Simulation summary

BiIn4Te3 [Pm-3m], spin-orbit: if heavy by the bands' velocities (r²SCAN, with PBEsol's spin-orbit correction) -> plasma energy in r2SCAN, with any correction for spin-orbit coupling 5.71 eV
Co3Be13Al2 [I-4m2] by r2SCAN -> shear modulus 155 GPa, Young's modulus 352 GPa
BaAg8 [P4/mbm] by r2SCAN -> net magnetic moment 0.00 μB per atom
LiLu2AgMg8S12 [P2/m] by r2SCAN -> net magnetic moment 0.00 μB per atom
SrPtAl4Si2 [P4/mmm] by r2SCAN -> density 4.99 g/cm³, energy above competing phases -38 meV/atom, cohesive energy 4.52 eV/atom, states at Fermi level 0.18 per eV per atom
ordered Mg0.5Zn0.5S [P-4m2] by HSE06 -> calculated band gap 3.82 eV
MnCd2In4Pb2 [Cmmm] by r2SCAN -> volume 25.6 Å³ per atom
ZnO [F-43m], temperature: 300 by Boltzmann equation in the hybrid HSE06 -> mean lattice thermal conductivity at 300 K by the Boltzmann equation in HSE06 59.47 W/(m K), lattice thermal conductivity in its worst direction at 300 K by the Boltzmann equation in HSE06 59.47 W/(m K), ratio of the best direction's lattice thermal conductivity to the worst's at 300 K by the Boltzmann equation in HSE06 1.00, mean width of the phonons, as a share of their frequency, at 300 K by the Boltzmann equation in HSE06 0.82 %, share of the lattice thermal conductivity that is tunnelling between modes at 300 K by the Boltzmann equation in HSE06 0.66 % [observed: ZnO (P63mc): thermal conductivity 60 W/(m K) (300 K)]
Cs2AuH2I [P4/mmm] by r²SCAN+rVV10 -> volume 30.6 Å³ per atom
PbPoS3 [R3c] by r²SCAN+rVV10 -> density 6.03 g/cm³, cohesive energy 3.20 eV/atom
CsSr2Bi [R-3m] by r²SCAN+rVV10 -> volume 64.2 Å³ per atom
tetrataenite (FeNi), (101)-oriented surface by r2SCAN -> surface energy 2.34 J/m²
Cs2Cd5SnSe8 [C2/c] by r²SCAN+rVV10 -> shear modulus 10 GPa, Young's modulus 27 GPa
Tl3BSe3 [P6_3/m] by HSE06 -> formation energy -0.35 eV per atom
TaFe2Ru9Ga2Al4 [P-1], (001) surface by r2SCAN -> surface energy 2.65 J/m²
Rb2Tl2HgMn5Te8 [Pccm] by HSE06 -> calculated band gap 1.78 eV